First-principles data

HSE06 predicts that NaGaSe2S2 in P1 has a computed direct band gap of 2.35 eV.
HSE06 gives Pt3BrCl5 in C2 a computed direct band gap of 2.29 eV.
HSE06 gives Lu2B4O8(C2O4) in P-1 a computed direct band gap of 5.05 eV.
HSE06 predicts that Ca2LuNbO6 in P21/c has a computed direct band gap of 5.01 eV.
HSE06 gives BeCN2 in R3m a computed direct band gap of 6.16 eV.
HSE06 gives CsCu2Br3 in Cmcm a computed direct band gap of 3.08 eV. When it is measured, the optical gap is 3.89 eV (powder, photoluminescence excitation peak at room temperature).
HSE06 predicts that BeWO4 in F-43m has a computed direct band gap of 6.72 eV, a crystal density of 3.60 g/cm³ and an energy relative to competing phases of -6 meV atom⁻¹.
HSE06 predicts that BiSCl in Pnma has a computed direct band gap of 2.79 eV. In experiments on it, the band gap is 1.9 eV (powder).
HSE06 gives CsCd4Sb3 in P4/mmm a computed direct band gap of 0.08 eV.
HSE06 predicts that Li4InF7 in F-43m has a computed direct band gap of 8.11 eV.
HSE06 predicts that Lu2Se3 in Pnma has a computed direct band gap of 1.11 eV.
HSE06+D3 gives KPbIF2 in I4mm a computed direct band gap of 4.06 eV, a crystal density of 5.75 g/cm³ and an energy relative to competing phases of 6 meV atom⁻¹.
HSE06 predicts that LiCuMoO4 in I-4 has a computed direct band gap of 2.45 eV.
PBE gives Ca2ZnAs2 in Ibam a computed direct band gap of 0.69 eV.
HSE06 predicts that TlAgLu2Se4 in R-3m has a computed direct band gap of 2.90 eV.
r²SCAN gives Ba4SnS5 in R-3m a computed direct band gap of 2.06 eV.
HSE06 gives Cd3BeS4 in Cmcm a computed direct band gap of 2.84 eV.
r²SCAN predicts that Cs18Cu5O6Te6 in P1 has a computed direct band gap of 0.28 eV.
r²SCAN gives PaN2 in P2_1/c a computed direct band gap of 1.46 eV.
r2SCAN+U+rVV10 gives Mo3O3Cl11 in P1 a computed direct band gap of 0.93 eV.
PBE predicts that Zr2CoRhBi2 in I-42d has a computed direct band gap of 0.86 eV.
HSE06 predicts that Rb2HgPdCl6 in I4/mmm has a computed direct band gap of 2.16 eV.
r²SCAN predicts that Mg2Ga2O5 in C2/m has a computed direct band gap of 2.96 eV.
HSE06 predicts that RbNbO(AsO4)Cl in P4/nmm has a computed direct band gap of 4.83 eV.